## rhombohedral MnMgO3 (space group R-3, rhombohedral)
PBEsol results
maximum local spin moment: 2.651 Bohr magnetons
experimental value: ordered moment = 2.527 μB (for Mn, 3 K, powder neutron diffraction)

## tetragonal YB4(100) slab (space group P4/mbm, tetragonal), thickness t = 10.5 Å
LDA results
average DOS within approximately ±0.2 eV of the Fermi level: 0.232 states/eV per atom

## tetragonal CoNb4P (space group P4/mcc, tetragonal), neutral Nb-site vacancy (V_Nb), 24-atom supercell
r2SCAN results
average DOS within approximately ±0.4 eV of the Fermi level: 0.846 states/eV per atom

## cubic SnNi2Li (space group Fm-3m, cubic)
r2SCAN results
average DOS within approximately ±0.2 eV of the Fermi level: 0.597 states/eV per atom
average vF: 5.468 10⁵ m/s